Calculated properties

tetragonal GaAl4N5 [I4/m], uniaxial [001] strain of +0.5% | PET-OMAD-S (machine-learned potential) | volume 9 Å3/atom
orthorhombic Se [Cmcm] | optB88-vdW (remark: without LO-TO splitting) | highest-frequency Γ mode without LO–TO splitting 355 cm-1; vs measured: Se (trigonal, P3121): highest zone-centre phonon = 233 cm⁻¹ (vibrational spectroscopy)
rhombohedral InGaO3 [R3c], biaxial ε_∥ = -0.75%, (0001) plane | DFT (PBEsol) | minimum optical phonon frequency ω_min at the Γ point (imaginary modes negative) 134.6 cm-1 | average lattice thermal conductivity at 300 K 11.28 W/m·K | κ_L perpendicular to c at 300 K 11.12 W/m·K | c-axis lattice thermal conductivity at 300 K 11.61 W/m·K | Tr(κ_L)/3 at 300 K with zero isotopic mass variance 11.31 W/m·K
Pt2Zn2Si [P-3m1] | BLYP (remark: doubtful: it relaxed to a cell whose proportions differ from the given one's by over 8%) | volume 17 Å3/atom
zinc blende MgSe | r2SCAN meta-GGA | average lattice thermal conductivity at 300 K 27.56 W/m·K | Tr(κ_L)/3 at 300 K with zero isotopic mass variance 30.61 W/m·K
hexagonal SrCuGe [P63/mmc], biaxial ε_∥ = +1.6%, (11-20) plane | r2SCAN+D3(BJ)-ATM | density of states within about 0.2 eV of the Fermi energy 0.672 states/eV per atom | elastic strain energy 3.615 meV/atom | mean in-plane stress (negative in compression) 1.532 GPa
triclinic Mg2Be4SeS5 [P1] | r2SCAN meta-GGA | volume 17 Å3/atom
SnBr2 [C2/m], -0.75% uniaxial strain along [100] | r2SCAN+rVV10 (remark: without LO-TO splitting) | highest-frequency Γ mode without LO–TO splitting 166 cm-1